Relaxed structures from a DFT study of interstitial Ru in Dy2O3 (Ia-3)

They can include metastable forms and reference structures, such as a clean host or a free molecule. Learned potentials proposed many of the starting structures, and made any amorphous part.

A periodic cell (Dy32O48Ru, charge -1, atomic moments summing to 1 μB), relaxed in r2SCAN with forces of up to 0.14 eV/Å left:
81
Lattice="0 0 -10.5989 0 10.5989 0 10.5989 0 0" pbc="T T T"
Dy 7.964 2.344 -10.597
Dy 10.59 5.327 -10.586
Dy 5.295 5.354 -10.578
Dy 7.943 7.621 -10.577
O 3.939 1.5 -9.75
O 6.814 3.977 -9.562
O 1.506 6.684 -9.567
O 9.097 9.236 -9.567
O 9.576 1.501 -9.26
O 1.302 9.56 -9.274
O 1.038 3.798 -9.241
O 6.32 6.849 -9.197
O 4.206 9.184 -9.216
O 6.702 1.069 -9.122
O 3.922 4.276 -9.122
O 9.237 6.377 -9.081
Dy 2.822 0.182 -8.358
Dy 5.32 2.674 -8.325
Dy 0.052 7.994 -8.259
Dy 8.303 0.011 -7.967
Dy 2.284 5.281 -7.961
Dy 7.596 5.35 -7.941
Dy 10.574 2.663 -7.608
Dy 5.234 8.015 -7.532
O 1.342 1.084 -6.821
O 4.251 1.522 -6.752
O 9.209 4.267 -6.808
O 3.902 6.293 -6.822
O 6.683 9.6 -6.827
O 6.357 3.819 -6.687
O 0.979 6.699 -6.697
O 9.524 9.11 -6.683
O 9.09 1.39 -6.366
O 1.474 3.915 -6.348
O 6.769 6.704 -6.344
Ru 2.673 10.125 -5.952
O 4.258 8.827 -5.639
Dy 5.371 0.058 -5.291
Dy 2.661 2.306 -5.296
Dy 7.95 3.007 -5.308
Dy 5.295 5.298 -5.306
Dy 10.574 5.273 -5.302
Dy 2.613 7.458 -5.286
Dy 7.945 8.304 -5.305
Dy 0.012 10.583 -5.311
O 3.817 3.93 -4.259
O 9.086 6.671 -4.264
O 6.854 1.417 -4.216
O 1.477 9.153 -4.221
O 1.024 1.53 -3.906
O 9.535 3.804 -3.919
O 4.286 6.683 -3.86
O 6.446 9.14 -3.888
O 6.691 4.293 -3.824
O 1.339 6.281 -3.775
O 9.249 9.548 -3.79
O 3.993 1.147 -3.719
Dy 5.34 2.696 -2.964
Dy 10.591 7.935 -2.995
Dy 2.347 0.016 -2.709
Dy 7.639 0.016 -2.658
Dy 3.013 5.29 -2.65
Dy 8.285 5.322 -2.648
Dy 5.314 7.962 -2.366
Dy 0.01 2.676 -2.311
O 9.226 1.101 -1.524
O 1.363 4.28 -1.489
O 6.674 6.364 -1.488
O 3.952 9.554 -1.519
O 6.384 1.521 -1.366
O 4.282 3.859 -1.376
O 9.547 6.812 -1.358
O 1.058 9.102 -1.427
O 1.508 1.374 -1.043
O 9.102 3.964 -1.041
O 3.811 6.689 -1.045
O 6.829 9.236 -1.049
Dy 2.658 3.051 -0.056
Dy 2.649 8.292 -0.054
Dy 10.545 10.585 -0.097
Dy 5.357 0.008 -0.039

A periodic cell (Dy32O48Ru, charge +5, atomic moments summing to 2.8 μB), relaxed in r2SCAN with forces of up to 0.28 eV/Å left:
81
Lattice="0 0 -10.5989 0 10.5989 0 10.5989 0 0" pbc="T T T"
Dy 5.343 0.057 -10.59
Dy 2.697 2.979 -10.555
Dy 5.362 5.228 -10.581
Dy 10.58 0.071 -10.528
Dy 7.868 7.653 -10.549
Dy 2.844 8.473 -10.41
Dy 10.248 4.95 -10.248
O 1.336 6.639 -9.909
O 3.807 1.401 -9.553
O 6.825 3.961 -9.596
O 9.115 9.252 -9.58
O 9.595 1.529 -9.259
O 6.289 6.817 -9.256
O 1.097 3.76 -9.159
O 6.687 1.081 -9.105
O 3.948 4.279 -9.113
O 9.156 6.399 -9.06
O 4.38 9.213 -9.131
O 1.404 9.542 -9.119
Dy 5.317 2.649 -8.27
Dy 10.552 7.999 -8.278
Dy 8.267 0.019 -7.949
Dy 3.023 0.052 -7.906
Dy 2.35 5.254 -7.872
Dy 7.561 5.319 -7.913
Dy 0.016 2.611 -7.565
Dy 5.321 7.966 -7.568
O 1.383 1.051 -6.806
O 9.256 4.299 -6.831
O 3.927 6.358 -6.785
O 6.679 9.573 -6.791
O 4.27 1.494 -6.68
O 6.379 3.806 -6.687
O 1.083 6.8 -6.686
O 9.553 9.11 -6.7
O 9.102 1.389 -6.381
O 1.514 3.958 -6.294
O 6.806 6.686 -6.35
O 3.792 9.223 -6.305
Dy 10.588 0.047 -5.355
Dy 10.522 5.282 -5.374
Dy 7.906 8.325 -5.352
Dy 5.316 0.02 -5.318
Dy 2.662 2.272 -5.322
Dy 7.946 2.97 -5.318
Dy 5.355 5.293 -5.344
Dy 2.696 7.661 -5.31
O 3.91 3.834 -4.382
O 6.789 1.382 -4.273
O 9.121 6.706 -4.242
O 1.426 9.217 -4.242
O 9.579 3.817 -3.954
O 1.056 1.486 -3.928
O 4.244 6.728 -3.915
O 6.307 9.095 -3.924
O 9.132 9.681 -3.91
O 3.923 1.009 -3.793
O 6.699 4.255 -3.81
O 1.37 6.45 -3.304
Dy 10.409 8.144 -3.17
Dy 5.35 2.609 -3.024
Dy 3.171 5.113 -2.845
Dy 2.362 0.016 -2.697
Dy 7.569 0.026 -2.665
Dy 8.276 5.254 -2.7
Dy 10.55 2.576 -2.352
Dy 5.314 7.998 -2.363
O 9.255 0.996 -1.516
O 6.686 6.385 -1.497
O 6.349 1.508 -1.386
O 4.239 3.82 -1.406
O 1.141 8.608 -1.361
O 3.915 9.542 -1.428
O 1.335 4.609 -1.343
Ru 1.295 6.597 -1.296
O 9.907 6.638 -1.341
O 1.496 1.387 -1.085
O 9.058 3.861 -1.098
O 3.312 6.658 -1.132
O 6.785 9.23 -1.057
Dy 7.907 2.267 -0.019

A periodic cell (Dy32O48Ru, charge +5, net moment 3 μB), relaxed in HSE06:
81
Lattice="0 0 -10.5989 0 10.5989 0 10.5989 0 0" pbc="T T T"
O 3.805 1.386 -9.566
O 6.766 3.955 -9.626
O 1.494 6.667 -9.519
O 4.177 9.082 -9.267
O 8.773 9.136 -9.27
O 9.52 1.493 -9.229
O 1.055 3.784 -9.219
O 6.63 1.121 -9.083
O 3.934 4.311 -9.133
O 6.627 7.123 -9.136
O 1.342 9.625 -9.13
O 9.136 6.626 -8.772
Dy 5.23 2.682 -8.298
Dy 0.293 7.972 -8.22
Dy 2.982 0.055 -7.972
Dy 7.677 5.004 -7.973
Dy 8.22 0.293 -7.924
Dy 2.317 5.243 -7.925
Ru 7.949 7.948 -7.949
Dy 5.005 7.924 -7.677
Dy 0.068 2.615 -7.599
O 6.761 9.27 -7.125
O 1.365 0.986 -6.764
O 9.268 4.176 -6.814
O 3.957 6.271 -6.767
O 9.27 8.773 -6.761
O 4.244 1.513 -6.678
O 6.377 3.804 -6.668
O 1.121 6.814 -6.63
O 7.124 6.76 -6.627
O 3.805 9.229 -6.378
O 9.131 1.342 -6.271
O 1.493 3.911 -6.331
Dy 5.21 0.043 -5.259
Dy 2.638 2.309 -5.295
Dy 5.259 5.209 -5.255
Dy 0.014 5.285 -5.284
Dy 0.043 0.039 -5.209
Dy 7.972 2.982 -5.244
Dy 2.682 7.598 -5.23
Dy 7.925 8.219 -5.005
O 6.764 1.365 -4.312
O 3.819 3.92 -4.269
O 9.083 6.629 -4.176
O 1.514 9.219 -4.244
O 6.271 9.13 -3.957
O 1.029 1.479 -3.921
O 9.566 3.804 -3.912
O 4.312 6.764 -3.933
O 3.921 1.028 -3.819
O 6.678 4.244 -3.784
O 1.387 6.331 -3.804
O 9.229 9.519 -3.805
Dy 5.295 2.638 -2.99
Dy 0.054 7.925 -2.981
Dy 7.599 0.067 -2.682
Dy 2.99 5.295 -2.66
Dy 2.309 0.003 -2.638
Dy 8.298 5.23 -2.616
Dy 0.003 2.659 -2.308
Dy 5.244 7.971 -2.317
O 9.219 1.054 -1.514
O 1.377 4.269 -1.479
O 6.668 6.377 -1.493
O 3.912 9.565 -1.494
O 6.331 1.493 -1.387
O 4.269 3.819 -1.377
O 0.987 9.132 -1.365
O 9.626 6.766 -1.341
O 3.785 6.677 -1.054
O 6.814 9.267 -1.122
O 1.48 1.377 -1.029
O 9.133 3.932 -0.986
Dy 7.973 7.677 -0.293
Dy 7.925 2.316 -0.054
Dy 5.255 5.258 -0.089
Dy 2.616 8.297 -0.068
Dy 5.285 0.012 -0.013
Dy 0.039 0.088 -0.044
Dy 2.66 2.989 -0.003
Dy 0.088 5.254 -0.039

A periodic cell (Dy32O48Ru, charge +4, net moment 2 μB), relaxed in HSE06 with forces of up to 0.10 eV/Å left:
81
Lattice="0 0 -10.5989 0 10.5989 0 10.5989 0 0" pbc="T T T"
O 3.807 1.384 -9.566
O 6.762 3.941 -9.617
O 1.485 6.679 -9.522
O 4.197 9.074 -9.269
O 8.904 9.161 -9.305
O 9.534 1.515 -9.239
O 1.052 3.793 -9.217
O 6.643 1.105 -9.09
O 3.929 4.308 -9.12
O 6.582 6.997 -9.144
O 1.372 9.632 -9.145
O 9.139 6.62 -8.741
Dy 5.241 2.67 -8.302
Dy 0.268 8.014 -8.219
Dy 2.995 0.039 -7.972
Dy 7.635 5.036 -7.96
Dy 8.262 0.26 -7.937
Dy 2.304 5.258 -7.925
Ru 7.949 7.948 -7.949
Dy 5.03 7.883 -7.677
Dy 0.057 2.628 -7.595
O 6.759 9.277 -7.156
O 1.369 0.989 -6.777
O 9.254 4.192 -6.807
O 3.927 6.264 -6.752
O 9.315 8.899 -6.753
O 4.246 1.504 -6.68
O 6.363 3.782 -6.658
O 6.994 6.735 -6.593
O 1.102 6.822 -6.628
O 3.813 9.217 -6.374
O 9.136 1.356 -6.28
O 1.492 3.913 -6.331
Dy 5.223 0.035 -5.272
Dy 2.639 2.303 -5.295
Dy 5.286 5.239 -5.263
Dy 0.008 5.289 -5.288
Dy 0.03 0.013 -5.238
Dy 7.974 2.982 -5.247
Dy 2.674 7.596 -5.235
Dy 7.944 8.214 -5.08
O 6.771 1.36 -4.306
O 3.824 3.923 -4.274
O 9.088 6.635 -4.191
O 1.506 9.214 -4.241
O 6.296 9.119 -3.978
O 1.023 1.476 -3.928
O 9.566 3.808 -3.906
O 4.303 6.77 -3.93
O 3.924 1.02 -3.825
O 6.683 4.244 -3.782
O 1.382 6.332 -3.794
O 9.231 9.519 -3.802
Dy 5.294 2.641 -2.994
Dy 0.035 7.927 -2.972
Dy 7.603 0.044 -2.685
Dy 3 5.292 -2.659
Dy 2.298 0.005 -2.639
Dy 8.294 5.253 -2.614
Dy 0.004 2.656 -2.304
Dy 5.264 7.969 -2.326
O 9.215 1.054 -1.516
O 1.374 4.277 -1.473
O 6.667 6.377 -1.496
O 3.917 9.564 -1.504
O 6.332 1.489 -1.392
O 4.275 3.821 -1.37
O 0.996 9.126 -1.368
O 9.602 6.777 -1.32
O 3.792 6.682 -1.057
O 6.809 9.261 -1.107
O 1.474 1.375 -1.024
O 9.126 3.937 -0.992
Dy 7.953 7.682 -0.218
Dy 7.923 2.316 -0.051
Dy 5.268 5.285 -0.06
Dy 2.624 8.3 -0.063
Dy 5.291 0.008 -0.01
Dy 0.013 0.058 -0.035
Dy 2.659 2.994 -0.003
Dy 0.075 5.262 -0.026

A periodic cell (Dy32O48Ru, charge +3, net moment 1 μB), relaxed in HSE06:
81
Lattice="0 0 -10.5989 0 10.5989 0 10.5989 0 0" pbc="T T T"
O 3.813 1.378 -9.573
O 6.776 3.932 -9.612
O 1.517 6.663 -9.538
O 4.22 9.081 -9.261
O 8.935 9.159 -9.349
O 9.541 1.502 -9.236
O 1.06 3.792 -9.223
O 6.566 6.966 -9.172
O 6.654 1.083 -9.094
O 3.943 4.294 -9.127
O 1.37 9.599 -9.139
O 9.174 6.55 -8.932
Dy 5.263 2.664 -8.306
Dy 0.206 7.969 -8.256
Dy 2.993 0.029 -7.976
Dy 7.658 5.097 -7.982
Ru 7.958 7.943 -7.956
Dy 8.259 0.19 -7.929
Dy 2.325 5.258 -7.935
Dy 5.112 7.917 -7.656
Dy 0.055 2.623 -7.605
O 6.743 9.336 -6.98
O 1.375 0.993 -6.785
O 9.263 4.204 -6.818
O 3.948 6.287 -6.773
O 4.259 1.496 -6.689
O 6.376 3.785 -6.676
O 1.099 6.805 -6.65
O 9.351 8.92 -6.74
O 6.982 6.728 -6.563
O 3.801 9.223 -6.374
O 9.141 1.355 -6.3
O 1.506 3.909 -6.339
Dy 5.267 0.011 -5.306
Dy 2.654 2.293 -5.306
Dy 7.979 2.978 -5.271
Dy 0.015 5.288 -5.301
Dy 5.308 5.252 -5.289
Dy 2.68 7.593 -5.26
Dy 0.026 10.594 -5.264
Dy 7.932 8.243 -5.11
O 6.788 1.36 -4.307
O 3.836 3.924 -4.285
O 1.511 9.21 -4.256
O 9.096 6.638 -4.217
O 1.031 1.466 -3.937
O 9.576 3.797 -3.922
O 4.309 6.772 -3.941
O 6.303 9.126 -3.945
O 3.94 1.015 -3.834
O 6.691 4.244 -3.804
O 1.394 6.326 -3.81
O 9.238 9.525 -3.799
Dy 5.31 2.638 -3.007
Dy 0.044 7.922 -2.991
Dy 7.609 0.04 -2.677
Dy 3.009 5.294 -2.662
Dy 2.309 10.592 -2.651
Dy 8.309 5.247 -2.636
Dy 0.009 2.649 -2.306
Dy 5.274 7.964 -2.322
O 9.226 1.044 -1.509
O 1.378 4.272 -1.479
O 6.679 6.361 -1.514
O 3.924 9.561 -1.502
O 6.341 1.49 -1.391
O 4.287 3.821 -1.376
O 9.614 6.76 -1.368
O 1.009 9.114 -1.372
O 3.807 6.676 -1.057
O 6.821 9.248 -1.096
O 1.482 1.363 -1.028
O 9.13 3.928 -1.006
Dy 7.985 7.643 -0.203
Dy 2.638 8.293 -0.053
Dy 0.01 0.036 -0.024
Dy 5.303 -0.001 -0.012
Dy 7.938 2.309 -0.042
Dy 2.665 2.994 -0.006
Dy 0.051 5.276 -0.008
Dy 5.292 5.293 -0.049

A periodic cell (Dy32O48Ru, charge +2), relaxed in HSE06:
81
Lattice="0 0 -10.5989 0 10.5989 0 10.5989 0 0" pbc="T T T"
Dy 0.029 5.291 -10.594
O 3.808 1.381 -9.571
O 6.784 3.925 -9.597
O 1.521 6.662 -9.542
O 9.007 9.173 -9.393
O 4.229 9.091 -9.263
O 9.546 1.506 -9.238
O 1.055 3.795 -9.224
O 6.521 6.894 -9.186
O 6.652 1.074 -9.103
O 3.942 4.286 -9.12
O 1.377 9.584 -9.13
O 9.188 6.506 -9.004
Dy 5.273 2.661 -8.306
Dy 0.163 7.956 -8.258
Dy 2.995 0.022 -7.974
Dy 7.655 5.141 -7.969
Ru 7.958 7.943 -7.956
Dy 8.262 0.147 -7.943
Dy 2.323 5.266 -7.937
Dy 5.155 7.93 -7.653
Dy 0.045 2.626 -7.606
O 6.729 9.381 -6.907
O 1.376 1.002 -6.791
O 9.265 4.213 -6.809
O 3.941 6.302 -6.781
O 4.263 1.492 -6.688
O 6.371 3.781 -6.675
O 9.396 8.992 -6.726
O 1.089 6.795 -6.649
O 6.909 6.713 -6.519
O 3.797 9.224 -6.369
O 9.133 1.362 -6.315
O 1.51 3.907 -6.34
Dy 2.658 2.288 -5.305
Dy 7.977 2.98 -5.278
Dy 0.018 5.284 -5.297
Dy 5.322 5.275 -5.303
Dy 2.676 7.594 -5.271
Dy 0.012 10.581 -5.289
Dy 5.29 10.595 -5.319
Dy 7.945 8.245 -5.153
O 6.794 1.36 -4.299
O 3.834 3.927 -4.287
O 1.507 9.211 -4.26
O 9.106 6.636 -4.227
O 1.029 1.467 -3.939
O 9.575 3.792 -3.919
O 4.301 6.778 -3.94
O 6.318 9.118 -3.939
O 3.942 1.013 -3.832
O 6.69 4.247 -3.807
O 1.396 6.327 -3.806
O 9.24 9.53 -3.795
Dy 5.308 2.642 -3.012
Dy 0.036 7.924 -2.992
Dy 7.609 0.028 -2.673
Dy 3.015 5.293 -2.658
Dy 2.304 10.594 -2.655
Dy 8.308 5.259 -2.64
Dy 0.011 2.645 -2.301
Dy 5.282 7.962 -2.321
O 9.227 1.039 -1.505
O 1.376 4.274 -1.481
O 6.677 6.356 -1.518
O 3.922 9.558 -1.507
O 6.343 1.495 -1.394
O 4.289 3.819 -1.374
O 9.599 6.768 -1.374
O 1.016 9.108 -1.373
O 3.811 6.675 -1.052
O 6.81 9.25 -1.086
O 1.484 1.36 -1.026
O 9.123 3.927 -1.014
Dy 7.972 7.64 -0.16
Dy 5.3 0.004 -0.015
Dy 10.596 0.012 -0.009
Dy 7.94 2.307 -0.034
Dy 2.661 2.999 -0.008
Dy 5.306 5.305 -0.025
Dy 2.642 8.293 -0.042

A periodic cell (Dy32O48Ru, charge +1, net moment 1 μB), relaxed in HSE06 with forces of up to 0.14 eV/Å left:
81
Lattice="0 0 -10.5989 0 10.5989 0 10.5989 0 0" pbc="T T T"
Dy 10.597 5.313 -10.577
O 3.805 1.368 -9.569
O 6.771 3.881 -9.607
O 1.509 6.669 -9.541
O 9.035 9.176 -9.416
O 6.305 6.727 -9.287
O 4.232 9.101 -9.258
O 9.567 1.504 -9.234
O 1.04 3.811 -9.225
O 6.673 1.049 -9.098
O 3.924 4.247 -9.126
O 1.382 9.576 -9.126
O 9.166 6.468 -9.04
Dy 5.283 2.638 -8.31
Dy 0.123 7.971 -8.239
Dy 2.992 0.009 -7.963
Dy 7.607 5.164 -7.992
Ru 7.959 7.943 -7.956
Dy 8.309 0.123 -7.92
Dy 2.326 5.278 -7.948
Dy 5.195 7.915 -7.673
Dy 0.035 2.65 -7.602
O 6.752 9.418 -6.872
O 1.394 1.04 -6.785
O 9.244 4.238 -6.814
O 3.936 6.31 -6.785
O 4.278 1.476 -6.687
O 6.35 3.783 -6.677
O 1.086 6.785 -6.654
O 9.612 9.159 -6.625
O 6.882 6.71 -6.496
O 3.809 9.216 -6.371
O 9.146 1.406 -6.305
O 1.513 3.919 -6.343
Dy 0.029 0.021 -5.265
Dy 2.681 2.304 -5.309
Dy 7.967 2.994 -5.29
Dy 0.009 5.293 -5.31
Dy 5.336 5.307 -5.31
Dy 2.664 7.607 -5.285
Dy 5.32 10.573 -5.335
Dy 8.012 8.287 -5.203
O 6.809 1.354 -4.293
O 3.852 3.935 -4.301
O 9.118 6.652 -4.236
O 1.53 9.232 -4.233
O 1.091 1.524 -3.906
O 9.571 3.797 -3.923
O 4.275 6.783 -3.946
O 6.35 9.098 -3.942
O 3.966 1.004 -3.84
O 6.687 4.251 -3.808
O 1.383 6.335 -3.81
O 9.257 9.55 -3.764
Dy 5.311 2.634 -3.016
Dy 0.034 7.939 -2.979
Dy 7.611 0.01 -2.663
Dy 2.991 5.277 -2.673
Dy 2.327 0.011 -2.641
Dy 8.307 5.277 -2.65
Dy 0.007 2.653 -2.296
Dy 5.284 7.947 -2.333
O 9.23 1.037 -1.505
O 1.353 4.282 -1.473
O 6.66 6.336 -1.549
O 3.934 9.552 -1.503
O 6.346 1.49 -1.389
O 4.227 3.764 -1.407
O 9.567 6.788 -1.371
O 1.043 9.103 -1.367
O 3.788 6.654 -1.08
O 6.8 9.234 -1.077
O 1.466 1.352 -1.012
O 9.108 3.933 -1.02
Dy 7.905 7.599 -0.109
Dy 7.95 2.293 -0.023
Dy 2.637 2.983 -0.004
Dy 5.289 5.266 -0.047
Dy 2.654 8.279 -0.027
Dy 5.31 10.592 -0.003
Dy 10.581 10.58 -0.003

A periodic cell (Dy32O48Ru, net moment 2 μB), relaxed in HSE06:
81
Lattice="0 0 -10.5989 0 10.5989 0 10.5989 0 0" pbc="T T T"
Dy 0.006 0.003 -10.596
Dy 5.312 10.583 -10.584
O 3.805 1.368 -9.557
O 6.785 3.905 -9.571
O 1.521 6.661 -9.559
O 9.144 9.229 -9.572
O 9.559 1.521 -9.235
O 1.048 3.796 -9.232
O 6.332 6.755 -9.226
O 4.236 9.104 -9.229
O 6.667 1.061 -9.106
O 3.929 4.25 -9.105
O 9.23 6.325 -9.143
O 1.394 9.571 -9.111
Dy 5.287 2.643 -8.292
Dy 0.076 7.94 -8.293
Dy 8.292 0.076 -7.956
Dy 2.984 0.015 -7.947
Dy 7.606 5.221 -7.941
Dy 2.314 5.282 -7.95
Ru 7.949 7.948 -7.949
Dy 0.011 2.653 -7.605
Dy 5.222 7.956 -7.604
O 1.369 1.047 -6.792
O 9.23 4.236 -6.791
O 3.904 6.325 -6.786
O 6.668 9.571 -6.754
O 4.25 1.501 -6.666
O 6.338 3.777 -6.662
O 1.062 6.792 -6.668
O 9.566 9.141 -6.671
O 9.113 1.392 -6.326
O 1.494 3.929 -6.34
O 6.754 6.667 -6.325
O 3.778 9.235 -6.338
Dy 10.596 0.002 -5.296
Dy 2.649 2.312 -5.295
Dy 7.948 2.983 -5.284
Dy 5.293 5.295 -5.301
Dy 10.585 5.312 -5.313
Dy 2.644 7.603 -5.286
Dy 5.296 10.596 -5.292
Dy 7.955 8.291 -5.221
O 6.793 1.369 -4.25
O 1.502 9.23 -4.251
O 3.797 3.925 -4.249
O 9.105 6.667 -4.236
O 1.047 1.499 -3.927
O 9.558 3.804 -3.931
O 4.251 6.792 -3.928
O 6.326 9.111 -3.904
O 3.925 1.047 -3.797
O 6.666 4.25 -3.797
O 1.369 6.339 -3.805
O 9.235 9.558 -3.778
Dy 5.296 2.647 -2.986
Dy 0.015 7.949 -2.985
Dy 8.294 5.286 -2.654
Dy 2.312 0.002 -2.648
Dy 7.604 0.01 -2.644
Dy 2.986 5.295 -2.65
Dy 0.002 2.65 -2.312
Dy 5.284 7.947 -2.313
O 9.231 1.047 -1.502
O 1.373 4.25 -1.501
O 6.663 6.338 -1.52
O 3.929 9.557 -1.493
O 6.339 1.493 -1.367
O 4.252 3.798 -1.371
O 9.571 6.785 -1.394
O 1.047 9.104 -1.37
O 6.792 9.229 -1.062
O 1.501 1.372 -1.049
O 9.105 3.928 -1.048
O 3.796 6.666 -1.047
Dy 7.943 7.605 -0.076
Dy 7.95 2.314 -0.014
Dy 2.65 2.985 -0.003
Dy 0.003 5.3 -0.006
Dy 5.301 5.295 -0.002
Dy 2.654 8.293 -0.011

A periodic cell (Dy32O48Ru, charge -1, net moment 1 μB), relaxed in HSE06 with forces of up to 0.16 eV/Å left:
81
Lattice="0 0 -10.5989 0 10.5989 0 10.5989 0 0" pbc="T T T"
Dy 2.619 2.954 -10.57
O 3.866 1.381 -9.602
O 6.77 3.937 -9.557
O 1.501 6.613 -9.577
O 9.055 9.218 -9.58
O 9.436 1.612 -9.267
O 1.309 9.338 -9.304
O 1.039 3.832 -9.232
O 6.324 6.795 -9.233
O 4.248 9.072 -9.244
O 6.648 1.029 -9.107
O 3.923 4.244 -9.094
O 9.192 6.296 -9.123
Dy 5.306 2.649 -8.301
Dy 10.566 7.872 -8.258
Ru 0.644 0.002 -7.951
Dy 3.155 0 -7.95
Dy 7.576 5.301 -7.95
Dy 8.299 0 -7.95
Dy 2.312 5.3 -7.95
Dy 10.565 2.728 -7.642
Dy 5.307 7.951 -7.599
O 9.191 4.303 -6.776
O 3.923 6.355 -6.806
O 6.648 9.571 -6.793
O 4.247 1.526 -6.656
O 6.324 3.804 -6.667
O 1.039 6.768 -6.668
O 1.308 1.263 -6.596
O 9.436 8.988 -6.633
O 9.055 1.381 -6.321
O 1.5 3.987 -6.323
O 6.77 6.663 -6.342
O 3.866 9.218 -6.298
Dy 5.311 0.02 -5.285
Dy 2.63 2.347 -5.253
Dy 7.94 3.001 -5.298
Dy 5.273 5.306 -5.299
Dy 10.589 5.31 -5.29
Dy 2.62 7.645 -5.329
Dy 7.905 8.268 -5.276
Dy 10.573 10.564 -5.259
O 6.794 1.392 -4.237
O 3.801 3.953 -4.232
O 9.074 6.66 -4.243
O 1.488 9.224 -4.234
O 1.037 1.492 -3.88
O 9.544 3.803 -3.929
O 4.231 6.81 -3.944
O 6.305 9.122 -3.916
O 3.926 1.065 -3.791
O 6.651 4.269 -3.797
O 1.36 6.351 -3.797
O 9.191 9.526 -3.769
Dy 5.287 2.659 -2.979
Dy 10.583 7.946 -2.987
Dy 2.303 0 -2.651
Dy 7.589 0.001 -2.65
Dy 2.97 5.299 -2.65
Dy 8.274 5.299 -2.651
Dy 10.583 2.653 -2.314
Dy 5.287 7.94 -2.322
O 9.192 1.073 -1.532
O 1.36 4.248 -1.504
O 6.651 6.331 -1.504
O 3.926 9.534 -1.51
O 6.305 1.478 -1.384
O 4.23 3.789 -1.357
O 9.544 6.796 -1.372
O 1.037 9.107 -1.421
O 1.488 1.375 -1.067
O 9.074 3.94 -1.058
O 3.8 6.645 -1.07
O 6.794 9.207 -1.065
Dy 10.574 0.035 -0.042
Dy 7.905 2.331 -0.024
Dy 5.273 5.293 -0.002
Dy 10.589 5.29 -0.011
Dy 7.94 7.598 -0.003
Dy 2.63 8.252 -0.049
Dy 5.311 10.579 -0.016

A periodic cell (Dy32O48Ru, charge -2), relaxed in HSE06:
81
Lattice="0 0 -10.5989 0 10.5989 0 10.5989 0 0" pbc="T T T"
Dy 10.585 5.285 -10.596
Dy 2.603 2.931 -10.546
O 3.907 1.386 -9.624
O 6.77 3.937 -9.559
O 1.511 6.595 -9.592
O 8.988 9.2 -9.636
O 1.27 9.29 -9.381
O 9.443 1.616 -9.273
O 4.251 9.051 -9.254
O 1.028 3.829 -9.217
O 6.314 6.784 -9.233
O 6.674 1.022 -9.1
O 3.922 4.235 -9.085
O 9.184 6.298 -9.127
Dy 5.321 2.639 -8.303
Dy 10.568 7.922 -8.277
Dy 2.303 5.3 -7.95
Dy 7.579 5.3 -7.95
Dy 3.207 0.001 -7.95
Dy 8.394 0.001 -7.95
Ru 0.782 10.598 -7.948
Dy 10.569 2.675 -7.625
Dy 5.32 7.961 -7.596
O 9.184 4.302 -6.773
O 3.923 6.363 -6.816
O 6.675 9.577 -6.801
O 6.313 3.817 -6.666
O 1.027 6.771 -6.683
O 4.25 1.549 -6.646
O 9.445 8.986 -6.627
O 1.272 1.308 -6.518
O 8.989 1.399 -6.263
O 1.512 4.004 -6.309
O 6.771 6.663 -6.341
O 3.907 9.213 -6.275
Dy 2.603 7.668 -5.354
Dy 5.334 0.038 -5.297
Dy 7.931 3.024 -5.288
Dy 5.26 5.316 -5.299
Dy 10.586 5.313 -5.304
Dy 7.907 8.278 -5.28
Dy 10.567 10.594 -5.299
Dy 2.621 2.354 -5.234
O 9.065 6.657 -4.252
O 6.787 1.409 -4.212
O 3.804 3.962 -4.219
O 1.481 9.232 -4.244
O 4.213 6.819 -3.954
O 9.547 3.811 -3.918
O 6.301 9.127 -3.926
O 3.933 1.064 -3.789
O 1.045 1.503 -3.846
O 6.636 4.283 -3.785
O 1.355 6.355 -3.806
O 9.179 9.523 -3.772
Dy 5.28 2.66 -2.967
Dy 10.578 7.957 -3.003
Dy 2.294 0.001 -2.651
Dy 2.957 5.298 -2.651
Dy 8.277 5.301 -2.651
Dy 7.592 0 -2.65
Dy 10.579 2.643 -2.298
Dy 5.281 7.939 -2.334
O 9.179 1.077 -1.529
O 1.355 4.246 -1.495
O 6.635 6.317 -1.515
O 1.046 9.097 -1.455
O 3.932 9.534 -1.513
O 6.301 1.473 -1.376
O 9.547 6.788 -1.383
O 4.213 3.781 -1.347
O 1.481 1.367 -1.057
O 9.064 3.943 -1.051
O 3.803 6.637 -1.084
O 6.787 9.191 -1.088
Dy 2.622 8.246 -0.067
Dy 10.567 0.006 -0.001
Dy 7.907 2.323 -0.021
Dy 5.259 5.285 -0.001
Dy 7.931 7.575 -0.016
Dy 5.333 10.562 -0.005
